Calculated properties

According to GGA-PBEsol, the (110) surface of tantala (Ta<sub>2</sub>O<sub>5</sub>) (Cmmm, No. 65) (7.3 Å film) has a calculated E<sub>g</sub> of 2.71 eV. Experimentally, bulk Ta2O5 (phase not stated) has a band gap of 3.9 eV. According to DFT-LDA, the (0001) surface of Y2O3 (R-3c) (12.5 Å film) has a calculated E<sub>g</sub> of 2.46 eV. Experiment gives bulk Y2O3 (bixbyite, Ia-3) a band gap of 5.5 eV. According to HSE06+D3(BJ)-ATM, wurtzite aluminum nitride(10-10) surface (10.8 Å film) has a calculated E<sub>g</sub> of 3.87 eV. Experimentally, bulk AlN (wurtzite, P63mc) has a band gap of 6.2 eV (300 K, direct). According to HSE, the (010) surface of titania (TiO<sub>2</sub>) (Pnma, No. 62) (5.5 Å film) has a calculated E<sub>g</sub> of 5.20 eV. Experimentally, bulk TiO2 (phase not stated) has a band gap of 3.05 eV (at T above 800 K). According to PBE0@PBE, Pb<sub>3</sub>SSe<sub>2</sub>(010) surface (Immm, No. 71) (6.0 Å film) has a calculated E<sub>g</sub> of 2.68 eV. At the HSE06@PBE level, silicon carbide (SiC) (P-6m2, No. 187) shows a calculated E<sub>g</sub> of 1.56 eV. Experiment gives SiC (α, P63mc) a band gap of 3.03 eV (0 K, indirect). According to GGA-PBEsol, a slab model of the (11-20) surface of AlCu (about 8 Å thick, with In for the outermost Al) has a calculated E<sub>g</sub> of 0.00 eV. According to GGA-PBE, LaCuSbO(101) surface (P4/nmm, No. 129) (7.6 Å film) has a calculated E<sub>g</sub> of 0.00 eV. According to WC, AlGaO<sub>3</sub>(11-20) surface (R3c, No. 161) (9.8 Å film) has a calculated E<sub>g</sub> of 2.28 eV. In the lab, AlGaO3 (alloy, R-3c) shows a band gap of 6.45 eV (film, XPS energy-loss onset). At the GGA-PBE level, YAlN<sub>2</sub>(11-20) surface (P3m1, No. 156) (8.6 Å film) shows a calculated E<sub>g</sub> of 1.90 eV. At the LDA+U level, Al<sub>2</sub>TaVO<sub>8</sub> (I-4, No. 82) shows a calculated E<sub>g</sub> of 2.14 eV. At the GGA-PBE level, InAl<sub>2</sub>AsSb<sub>2</sub>(11-20) surface (P3m1, No. 156) (4.4 Å film) shows a calculated E<sub>g</sub> of 1.49 eV. At the HSE06@PBE level, gamma-lithium aluminum oxide shows a calculated E<sub>g</sub> of 6.30 eV. At the PW91 level, Ta<sub>2</sub>CN(100) surface (Imm2, No. 44) (7.4 Å film) shows a calculated E<sub>g</sub> of 0.00 eV. According to MS2, ScAlSi<sub>2</sub>O<sub>7</sub> (C2, No. 5) has a calculated E<sub>g</sub> of 5.09 eV. According to r2SCAN+D3(BJ), CdZn<sub>3</sub>O<sub>4</sub> (Amm2, No. 38) has a calculated E<sub>g</sub> of 0.76 eV. Experiment gives CdZn3O4 (alloy, P63mc) a band gap of 2.46 eV (film, near-band-edge luminescence).